Simulation summary

- VMnIrNi (space group Pmmm), under uniaxial strain of -2% in the [100] direction: r2SCAN meta-GGA (remark: doubtful) lattice constant a 3.684 Å, lattice constant b 3.599 Å, lattice constant c 3.835 Å, density 11.65 g/cm³, mean distance to the nearest neighbour 2.575 Å, shortest distance from Ir to its first shell of neighbours 2.575 Å
- tantalum tetratelluride (TaTe₄) (space group P4/mcc), under uniaxial strain of +1.6% in the [001] direction: r2SCAN meta-GGA lattice constant a 6.608 Å, lattice constant c 7.026 Å, density 7.484 g/cm³, mean distance to the nearest neighbour 2.898 Å, shortest distance from Ta to its first shell of neighbours 2.898 Å, longest distance from Ta to its first shell of neighbours 2.898 Å; vs measured: unstrained TaTe4 (P4/mcc): a = 6.515, c = 6.811 Å (X-ray diffraction)
- Mg2SeTe (space group R3m): r2SCAN meta-GGA lattice constant a 4.384 Å, lattice constant c 21.55 Å, density 3.545 g/cm³, mean distance to the nearest neighbour 2.634 Å
- SrIn₅ (space group P6/mmm): DFT (PBEsol) lattice constant a 5.172 Å, lattice constant c 6.911 Å, density 6.864 g/cm³, mean distance to the nearest neighbour 3.129 Å
- BCl (space group P4₂/nmc), at 0.5 GPa: HSE06+D3 lattice constant a 8.085 Å, lattice constant c 5.409 Å, density 1.738 g/cm³, mean distance to the nearest neighbour 1.696 Å, shortest distance from B to its first shell of neighbours 1.679 Å, longest distance from B to its first shell of neighbours 1.712 Å; vs measured: BCl (P42/nmc) at ambient pressure: a = 8.09, c = 5.45 Å (single crystal, single-crystal X-ray diffraction), density = 1.724 g/cm³ (single crystal, X-ray density, single-crystal X-ray diffraction)
- ordered InP₀.₅Sb₀.₅ (space group R3m): r2SCAN meta-GGA lattice constant a 4.404 Å, lattice constant c 43.31 Å, density 5.236 g/cm³, mean distance to the nearest neighbour 2.650 Å
- SrNiSeO6 (space group P312), at 2 GPa: r2SCAN meta-GGA lattice constant a 4.820 Å, lattice constant c 5.393 Å, density 4.915 g/cm³, mean distance to the nearest neighbour 1.876 Å, shortest distance from Ni to its first shell of neighbours 1.854 Å, longest distance from Ni to its first shell of neighbours 1.854 Å
- ordered Si₀.₅Ge₀.₅ (space group I2₁2₁2₁): r2SCAN meta-GGA lattice constant a 5.549 Å, lattice constant b 5.549 Å, lattice constant c 11.10 Å, density 3.915 g/cm³, mean distance to the nearest neighbour 2.383 Å
- CuZr₂ (space group C2/m), at 2.5 GPa: r2SCAN meta-GGA lattice constant a 10.53 Å, lattice constant b 3.234 Å, lattice constant c 8.099 Å, density 7.146 g/cm³, mean distance to the nearest neighbour 2.638 Å, shortest distance from Zr to its first shell of neighbours 2.673 Å
- In2Ga3P3As2 (space group R3m): r2SCAN meta-GGA lattice constant a 4.039 Å, lattice constant c 49.75 Å, density 4.831 g/cm³, mean distance to the nearest neighbour 2.429 Å, shortest distance from As to its first shell of neighbours 2.436 Å, longest distance from As to its first shell of neighbours 2.637 Å
- In₃Al₃NP₅ (space group P3m1), at 1.5 GPa: r2SCAN meta-GGA lattice constant a 3.893 Å, lattice constant c 19.16 Å, density 3.924 g/cm³, mean distance to the nearest neighbour 2.328 Å, shortest distance from P to its first shell of neighbours 2.338 Å, longest distance from P to its first shell of neighbours 2.551 Å
- SrPbCdO₂Cl₂ (space group Cm): r2SCAN meta-GGA lattice constant a 12.24 Å, lattice constant b 3.887 Å, lattice constant c 7.506 Å, density 5.592 g/cm³, mean distance to the nearest neighbour 2.388 Å, β of the conventional cell 122.0 °
- Si₂CN₄ (space group Aea2), under uniaxial strain of -1.2% in the [100] direction: HSE06 hybrid DFT lattice constant a 5.419 Å, lattice constant b 13.94 Å, lattice constant c 4.862 Å, density 2.246 g/cm³, mean distance to the nearest neighbour 1.488 Å, shortest distance from N to its first shell of neighbours 1.199 Å; vs measured: Si2CN4 (Aea2): a = 5.44, b = 13.58, c = 4.81 Å (powder, diffraction, on the paper's own axes)
- YLuVAsO₈ (space group I4̄m2): r2SCAN meta-GGA lattice constant a 7.045 Å, lattice constant c 6.256 Å, density 5.538 g/cm³, mean distance to the nearest neighbour 1.793 Å
- CaMgRh2N2 (space group P4/mmm): r2SCAN meta-GGA lattice constant a 3.375 Å, lattice constant c 3.778 Å, density 5.755 g/cm³, mean distance to the nearest neighbour 2.055 Å, mean distance from Ca to its 4 nearest neighbours 2.386 Å, mean distance from Mg to its 4 nearest neighbours 2.386 Å
- Al₂NP (space group P3m1): r2SCAN meta-GGA lattice constant a 3.481 Å, lattice constant c 11.41 Å, density 2.745 g/cm³, mean distance to the nearest neighbour 2.038 Å, shortest distance from Al to its first shell of neighbours 1.866 Å, longest distance from Al to its first shell of neighbours 2.358 Å
- niobium diselenide (NbSe₂) (space group P6₃/mmc): r2SCAN+D3(BJ) lattice constant a 3.471 Å, lattice constant c 25.02 Å, density 6.385 g/cm³, mean distance to the nearest neighbour 2.597 Å; vs measured: a = 3.44, c = 25.24 Å (4H, phase reported at Nb excess x 0.05-0.17); NbSe2 (2H, P63/mmc): density = 6.3 g/cm³
- Ti₃S₂Te₄ (space group P3m1), at 4 GPa: r2SCAN+rVV10 lattice constant a 3.572 Å, lattice constant c 18.36 Å, density 5.875 g/cm³, mean distance to the nearest neighbour 2.583 Å, shortest distance from Ti to its first shell of neighbours 2.396 Å, longest distance from Ti to its first shell of neighbours 2.718 Å
- ordered Ga₀.₂₅Al₀.₇₅P₀.₅Sb₀.₅ (space group P4̄m2), under uniaxial strain of -1% in the [001] direction: r2SCAN meta-GGA lattice constant a 4.133 Å, lattice constant c 11.44 Å, density 3.876 g/cm³, mean distance to the nearest neighbour 2.490 Å, shortest distance from P to its first shell of neighbours 2.421 Å, longest distance from P to its first shell of neighbours 2.429 Å
- MgSi (space group Pnma): r2SCAN meta-GGA lattice constant a 8.032 Å, lattice constant b 3.602 Å, lattice constant c 5.196 Å, density 2.315 g/cm³, mean distance to the nearest neighbour 2.538 Å
- TiPt6Pd (space group P4/mmm), -1% biaxial strain in the (001) plane: r2SCAN meta-GGA lattice constant a 5.502 Å, lattice constant c 3.956 Å, density 18.37 g/cm³, mean distance to the nearest neighbour 2.729 Å, shortest distance from Ti to its first shell of neighbours 2.751 Å, longest distance from Ti to its first shell of neighbours 2.753 Å
- Sc3Os2Au (space group P4/mmm): r2SCAN meta-GGA lattice constant a 3.274 Å, lattice constant c 9.684 Å, density 11.40 g/cm³, mean distance to the nearest neighbour 2.779 Å, mean distance from Os to its 8 nearest neighbours 2.777 Å
- Si7Ge9 (space group P3m1): r2SCAN meta-GGA lattice constant a 3.918 Å, lattice constant c 25.88 Å, density 4.104 g/cm³, mean distance to the nearest neighbour 2.398 Å, shortest distance from Si to its first shell of neighbours 2.367 Å, longest distance from Si to its first shell of neighbours 2.416 Å
- BaIrNiCu (space group R3m), (0001) biaxial strain, ε = +1.6%: r2SCAN meta-GGA lattice constant a 4.304 Å, lattice constant c 16.10 Å, density 8.711 g/cm³, mean distance to the nearest neighbour 2.599 Å, shortest distance from Ni to its first shell of neighbours 2.491 Å, longest distance from Ni to its first shell of neighbours 2.535 Å
- Al3PAs2 (space group P3m1): r2SCAN meta-GGA lattice constant a 3.965 Å, lattice constant c 9.714 Å, density 3.287 g/cm³, mean distance to the nearest neighbour 2.412 Å, shortest distance from P to its first shell of neighbours 2.372 Å, longest distance from P to its first shell of neighbours 2.407 Å
- ScAlF₆ (space group Fm3̄m): HSE06 hybrid DFT lattice constant a 7.635 Å, density 2.775 g/cm³, mean distance to the nearest neighbour 1.831 Å
- tetracobalt nitride (Co₄N) (space group Pm3̄m), under uniaxial strain of +1% in the [111] direction: r2SCAN meta-GGA lattice constant a 3.706 Å, density 8.149 g/cm³, mean distance to the nearest neighbour 2.004 Å, shortest distance from Co to its first shell of neighbours 1.853 Å, longest distance from Co to its first shell of neighbours 2.633 Å, mean transverse strain -0.432 %; vs measured: unstrained Co4N (Pm-3m): a = 3.738 Å
- BaCuBSe₃ (space group C2/m), at 6 GPa: HSE06 hybrid DFT lattice constant a 11.29 Å, lattice constant b 6.734 Å, lattice constant c 7.838 Å, density 5.747 g/cm³, mean distance to the nearest neighbour 2.204 Å, shortest distance from Ba to its first shell of neighbours 3.211 Å
- ZrTiSi2 (space group Amm2): r2SCAN meta-GGA lattice constant a 3.679 Å, lattice constant b 3.662 Å, lattice constant c 9.680 Å, density 4.973 g/cm³, mean distance to the nearest neighbour 2.529 Å
- ScInN2 (space group R3m): r2SCAN meta-GGA lattice constant a 3.506 Å, lattice constant c 16.98 Å, density 5.173 g/cm³, mean distance to the nearest neighbour 2.117 Å, shortest distance from Sc to its first shell of neighbours 2.093 Å, longest distance from Sc to its first shell of neighbours 2.119 Å
- CsK2Au3Br6 (space group C2/m): r2SCAN meta-GGA lattice constant a 9.367 Å, lattice constant b 16.21 Å, density 3.679 g/cm³, mean distance to the nearest neighbour 2.657 Å, β of the conventional cell 112.0 °
- ordered Cs₀.₇₅Rb₀.₂₅Br (space group Cmmm), under uniaxial strain of +1% in the [001] direction: r2SCAN meta-GGA lattice constant a 10.16 Å, lattice constant b 14.44 Å, lattice constant c 5.155 Å, density 3.531 g/cm³, mean distance to the nearest neighbour 3.576 Å, shortest distance from Cs to its first shell of neighbours 3.612 Å